r2SCAN+rVV10 gives Ni2In-type InCu2 a ΔE_f of 0.06 eV per atom. As measured, InCu2 (P63/mmc) has a formation enthalpy of -24 kJ/mol (η).
r2SCAN+rVV10 gives GaSnO(BO3) (space group Pbcn) a ΔE_f of -1.96 eV per atom.
r2SCAN+D4 gives GeAsSe (space group C2/m) a ΔE_f of -0.15 eV per atom.
r2SCAN+rVV10 predicts that MgSb2I2 (space group R-3m) has a ΔE_f of -0.69 eV per atom.
r2SCAN meta-GGA gives LiAlSi (space group F-43m) a ΔE_f of -0.25 eV per atom.
r2SCAN meta-GGA predicts that Li2Ca(O2)2 (space group Pnnm) has a ΔE_f of -1.67 eV per atom.
r2SCAN meta-GGA predicts that Ra3BaPt2 intermetallic (space group P3m1) has a ΔE_f of -0.66 eV per atom.
r2SCAN+D4 predicts that Li6NCl3 (space group Fm-3m) has a ΔE_f of -1.37 eV per atom.
r2SCAN+rVV10 predicts that LaBaON (space group Cc) has a ΔE_f of -2.14 eV per atom.
rev-vdW-DF2 predicts that TaO2I (space group Cmcm) has a ΔE_f of -2.25 eV per atom.
r2SCAN+rVV10 predicts that potassium ruthenium germanide (K2Ru3Ge3) (space group P-6m2) has a ΔE_f of -0.10 eV per atom.
r2SCAN+rVV10 predicts that Cu2PdSn (space group F-43m) has a ΔE_f of -0.16 eV per atom.
r2SCAN+rVV10 predicts that Ga7Sb5Se2I2 (space group Imm2) has a ΔE_f of -0.34 eV per atom.
GGA-PBE gives potassium tetrachloropalladate(II) (K2PdCl4) (space group P4/mmm) a ΔE_f of -1.43 eV per atom. In experiments on it, the formation enthalpy is -1110 kJ/mol (298.15 K, National Bureau of Standards selected thermochemical value).
r2SCAN+rVV10 gives NaOH·2H2O (space group Amm2) a ΔE_f of -1.20 eV per atom.
r2SCAN+rVV10 predicts that SnGeS2 (space group Pmn2_1) has a ΔE_f of -0.39 eV per atom.
r2SCAN meta-GGA gives AlV2Ti2C2N (space group P6_3/mmc) a ΔE_f of -1.05 eV per atom.
r2SCAN meta-GGA predicts that sodium lithium arsenide (Na3Li9As4) (space group Pm-3m) has a ΔE_f of -0.73 eV per atom.
r2SCAN meta-GGA predicts that NaOH (space group Imm2) has a ΔE_f of -1.40 eV per atom. Measurements on NaOH (Cmcm) find a formation enthalpy of -425.93 kJ/mol, or -1.4715 eV/atom (298 K).
r2SCAN meta-GGA gives Cs2Mo3O12Te (space group P6_3) a ΔE_f of -2.04 eV per atom.
r2SCAN meta-GGA predicts that CaMgAg2 intermetallic (space group P4/mmm) has a ΔE_f of -0.23 eV per atom.
r2SCAN+rVV10 gives BaAl2Se4 (space group P4/nbm) a ΔE_f of -1.52 eV per atom.
r2SCAN meta-GGA predicts that zirconium monoboride (ZrB) (space group Cmcm) has a ΔE_f of -0.73 eV per atom.
r2SCAN+rVV10 predicts that barium nickel germanide (BaNi2Ge2) (space group I4/mmm) has a ΔE_f of -0.50 eV per atom.